Calculations on AlInS₃ (space group R32) with HSEsol yield a calculated widest DOS gap near the Fermi level EF of 2.623 eV and a calculated occupied-unoccupied gap of 2.623 eV.

With HSE06@PBE, we obtain for the neutral point defect Va_O in GeO₂ (germanium oxide) (space group I4₁/amd) (30 atoms/cell) a calculated widest DOS gap near the Fermi level EF of 2.282 eV and a calculated occupied-unoccupied gap of 2.282 eV. Measurements on undoped GeO2 (rutile, P42/mnm) find a band gap of 4.68 eV (10 K, optical absorption).

Calculations on ordered Mg₀.₁₂₅Zn₀.₈₇₅O (space group Pm) with HSE06@PBE yield a calculated widest DOS gap near the Fermi level EF of 2.725 eV and a calculated occupied-unoccupied gap of 2.725 eV.

Calculations on the point defect Ga_Ge (next to 2 Ge and 2 Si) in ordered Si₀.₅Ge₀.₅ (space group Pmma) (on 1 of 16 sublattice sites) with PBEsol yield a calculated widest DOS gap near the Fermi level EF of 0.239 eV and a calculated occupied-unoccupied gap of 0.000 eV. Experimentally, Si0.5Ge0.5 (alloy, amorphous) has an optical gap of 1.43 eV (film, hydrogenated a-Si,Ge:H, about 50 at.% Ge, magnetron sputtered, Tauc plot).

With PBE0, we obtain for ordered InGa₀.₅Al₀.₅O₃ (space group P6̄m2) a calculated widest DOS gap near the Fermi level EF of 4.304 eV and a calculated occupied-unoccupied gap of 4.304 eV.

Calculations on Cu₂InLaO₄ (space group C2/m) ((001) biaxial strain ε∥ = +2%, ordered-cell indexing) with HSEsol yield a calculated widest DOS gap near the Fermi level EF of 2.083 eV and a calculated occupied-unoccupied gap of 2.083 eV.

Calculations on the neutral point defect Va_P in ordered InP₀.₅As₀.₅ (space group P4̄m2) (32 atoms/cell) with PBE yield a calculated widest DOS gap near the Fermi level EF of 0.530 eV and a calculated occupied-unoccupied gap of 0.000 eV.

With PBEsol, we obtain for the neutral point defect Va_As (site 3 of 3) in AlAs₃Ga₅P₃ (space group Pmm2) (24 atoms/cell) a calculated widest DOS gap near the Fermi level EF of 0.246 eV and a calculated occupied-unoccupied gap of 0.000 eV.

Calculations on the neutral point defect Yᵢ in ordered YAl₀.₅In₀.₅N₂ (space group R3m) (32 atoms/cell) with PBEsol yield a calculated widest DOS gap near the Fermi level EF of 1.027 eV and a calculated occupied-unoccupied gap of 0.000 eV.

With PBE, we obtain for a neutral H interstitial in Ge5SiN8 (space group Pm) (28-atom cell) a calculated widest DOS gap near the Fermi level EF of 2.155 eV and a calculated occupied-unoccupied gap of 0.000 eV.

With PBEsol, we obtain for the point defect Si_Ga (site 2 of 2) in cadmium thiogallate (CdGa₂S₄) (dopant: Si, 25%) a calculated widest DOS gap near the Fermi level EF of 1.714 eV and a calculated occupied-unoccupied gap of 0.000 eV. When undoped CdGa2S4 (I-4) is measured, the band gap is 3.44 eV.

Calculations on the point defect N_O (next to 2 Ge and 1 Sn) in ordered Sn₀.₅Ge₀.₅O₂ (space group Cmmm) (on 1 of 16 sublattice sites) with PBEsol yield a calculated widest DOS gap near the Fermi level EF of 0.840 eV and a calculated occupied-unoccupied gap of 0.840 eV.